anatase TiO2 in I41/amd, -0.5% biaxial strain in the (110) plane / DFT-PBEsol / volume: 11.3 Å³/atom; vs expt.: unstrained TiO2 (I41/amd): volume = 11.35 Å³/atom (298 K, diffraction)
LiNbO3-type MnTiO3 / DFT (LDA) / largest spin moment on one atom: 4.561 μB; vs expt.: ordered moment = 3.9 μB (for Mn, at 2 K, by neutron diffraction)
rock salt InAs in Fm-3m / DFT (r2SCAN) / density of states within about 0.2 eV of the Fermi level: 0.535 states/eV per atom / mean Fermi velocity: 8.003 10⁵ m/s
monoclinic CSiO4 in C2 / MS2 (remark: doubtful: it includes the strain energy of another functional's geometry) / formation energy: -1.73 eV/atom
orthorhombic Li2GeO3 in Cmc2_1, -2.4% biaxial strain in the (001) plane, other dimensions held / DFT-PBEsol / energy relative to the unstrained cell: 7.028 meV/atom / mean in-plane stress, positive in tension: -4.556 GPa
cubic MgZn in Pm-3m / DFT (r2SCAN) (remark: doubtful: it includes the strain energy of another functional's geometry) / formation energy: -0.06 eV/atom; vs expt.: MgZn (phase not stated): formation enthalpy = -17.6 kJ/mol, or -0.0912 eV/atom
rutile MgF2 in P4_2/mnm, +2% biaxial strain in the (001) plane / DFT-PBEsol / mean electronic relative permittivity: 2.021 / long-wavelength refractive index (mean over directions): 1.422 / birefringence (extraordinary less ordinary index): 0.010; vs expt.: unstrained MgF2 (P42/mnm): refractive index = 1.38 (at 500 nm), size of the birefringence = 0.012 (single crystal, green light, optically positive); unstrained MgF2 (rutile, P42/mnm): electronic permittivity = 1.9
trigonal YSc2N3 in P-3m1, +2% uniaxial strain along [0001], other dimensions held / DFT-PBEsol / energy relative to the unstrained cell: 6.013 meV/atom / uniaxial stress, positive in tension: 7.860 GPa
rhombohedral KNbO3 in R3m, at 6 GPa / DFT-PBEsol / calculated smallest direct gap: 2.704 eV
cubic NaPb2O6I in Fm-3m / optB88-vdW (remark: doubtful: it includes the strain energy of another functional's geometry) / formation energy: -0.98 eV/atom
double perovskite LiLa2RuO6, +1.5% biaxial strain in the (100) plane / DFT-PBE (remark: not the ground state) / volume: 12.9 Å³/atom; vs expt.: unstrained LiLa2RuO6 (P21/c): volume = 12.20 Å³/atom (diffraction)
MnP-type PtSi, -1.2% biaxial strain in the (001) plane / SevenNet-l3i5 (machine-learned potential) / energy relative to the unstrained cell: 2.080 meV/atom / mean in-plane stress, positive in tension: -1.838 GPa